{"compound": "MgGeO₃ ilmenite", "method": "r2SCAN", "remark": "without LO-TO splitting", "maximum zone-center phonon frequency (no LO-TO splitting) [1/cm]": 714, "observed": "highest zone-centre phonon = 719 cm⁻¹ (powder, 293 K, Raman spectroscopy)"}
{"compound": "Ba₂HfReN₅", "space_group": "Pnma", "method": "r2SCAN", "remark": "without LO-TO splitting", "maximum zone-center phonon frequency (no LO-TO splitting) [1/cm]": 1004}